Simulation summary

We ran PBE on Hf2ZrTiS8 (I-4) and found that its calculated band gap is 0.7 eV.
We ran revPBE on La2PdNiGa4 (Amm2) (+1% uniaxial strain along [010]) and found that its calculated band gap is 0.0 eV.
Experiment gives InGaZnO4 (R-3m) a density of 6.1 g/cm³ (single crystal, epitaxial film, X-ray reflectivity). We ran PBEsol on InGaZnO4 (R3m) (-1% biaxial strain in the (0001) plane) and found that its lattice parameter a is 3.285 Å, its c-axis length is 26.05 Å, its mass per unit volume is 6.426 g/cm³, its nearest-neighbor distance averaged over all atoms is 1.980 Å, its minimum first-shell distance around O is 1.896 Å and its distance from O to its farthest first-shell neighbor is 2.186 Å.
We ran PBE on Na2CdGe (F-43m) (on the lattice of Na2CdPb) and found that its N(E) within ~0.2 eV of E_F is 0.211 states/eV per atom, its average v_F is 5.790 10⁵ m/s, its elastic stiffness constant C11 is 18.87 GPa, its elastic stiffness constant C12 is 8.62 GPa and its elastic stiffness constant C44 is -13.88 GPa.
We ran PBEsol on YCs2AsSe (P-6m2, No. 187) (remark: doubtful) and found that its elastic stiffness constant C11 is 37.64 GPa, its elastic stiffness constant C12 is 38.22 GPa, its elastic stiffness constant C13 is 2.67 GPa, its elastic stiffness constant C33 is 10.13 GPa and its elastic stiffness constant C44 is 1.24 GPa.
When HfSiC2 (P3m1) is calculated with PET-OMAD-S (machine-learned potential), the minimum optical phonon frequency ω_min at the Γ point (imaginary modes negative) is 36.55 cm^-1.
We ran PBEsol on an ultrathin sheet of ordered AlSe0.5S0.5 (+1% in-plane biaxial strain) and found that its hole effective mass (harmonic mean over directions) is 2.572 m_0.
We ran rev-vdW-DF2 on Hg2Ge (I41/amd) (remark: doubtful: it includes the strain energy of another functional's geometry) and found that its formation energy from the elements is 0.4 eV per atom.
When Mg2ZnO3 (P-3m1) (+2% biaxial strain in the (0001) plane) is calculated with LDA, the m_e* is 0.31 m_0.
When RbAg2I3 (Cmcm) is calculated with SevenNet-0 (machine-learned potential) (remark: without LO-TO splitting), the highest-frequency Γ mode without LO–TO splitting is 123 cm^-1.
We ran PET-OMAD-S (machine-learned potential) on TiCuRbN2 (P-4m2, No. 115) and found that its formation energy from the elements is -0.7 eV per atom.
We ran PBE on PbRbI2Br (P4/mmm, No. 123) (at 1 GPa) and found that its relative change in volume ΔV/V_0 is -5.348 %.
When Mn3CdTe4 (R3m, No. 160) (ε_biax = +0.8% in the (0001) plane) is calculated with PBE, the lattice strain Δd/d_0 of the (0001) planes is -0.741 %.
In experiments on unstrained Ni3S2 (R32), the volume is 13.50 Å³/atom (diffraction). We ran rev-vdW-DF2 on Ni3S2 (R32) (-1.5% biaxial strain in the (0001) plane) and found that its average volume per atom is 13 Å3/atom.
When Cu2LiNaO4 (P-1, No. 2) (ε_biax = +0.5% in the (010) plane) is calculated with PBE (remark: doubtful), the calculated band gap is 0.3 eV.
Experiment gives NiTe2 (P-3m1) a volume of 22.94 Å³/atom (diffraction). When 1T-NiTe2 (P-3m1) is calculated with PBE+D3(BJ), the average volume per atom is 22 Å3/atom.
When CuAu-type BiLi is calculated with r²SCAN (remark: doubtful), the N(E) within ~0.2 eV of E_F is 0.314 states/eV per atom.
When InAl2B3N6 (Amm2) is calculated with PBE+D3(BJ), the mass per unit volume is 3.797 g/cm³, the nearest-neighbor distance averaged over all atoms is 1.603 Å, the lattice parameter a is 5.618 Å, the cell length b is 2.834 Å, the c-axis length is 15.67 Å and the ⟨d⟩ from the In site to its 3 NNs is 1.930 Å.
When molybdenum (Mo) (Im-3m, No. 229) (at 10 GPa) is calculated with PBE, the N(E) within ~0.2 eV of E_F is 0.625 states/eV per atom and the average v_F is 8.041 10⁵ m/s.
We ran PBEsol+D3(BJ) on Al4TeSeS2 (P3m1) (P3m1 order with 12% unlike pairs) (remark: doubtful: it includes the strain energy of another functional's geometry) and found that its formation energy from the elements is -0.6 eV per atom.
When BaSe (Fm-3m) is measured, the band gap is 3.7 eV. When rock-salt barium monoselenide (Fm-3m, No. 225) is calculated with HSE06@PBE, the calculated band gap is 2.7 eV.
When Cd4SSe2Te (Pm, No. 6) (ε_biax = -1% in the (001) plane) is calculated with r²SCAN, the lattice parameter a is 7.061 Å, the cell length b is 4.325 Å, the c-axis length is 7.655 Å, the mass per unit volume is 5.450 g/cm³, the nearest-neighbor distance averaged over all atoms is 2.618 Å and the minimum first-shell distance around Se is 2.623 Å.
We ran PBEsol on Ba3BPO7 (P63mc) and found that its m_e* is 0.59 m_0.
When AlGa2ScSe6 (R3, No. 146) is calculated with LDA, the m_e* is 0.32 m_0.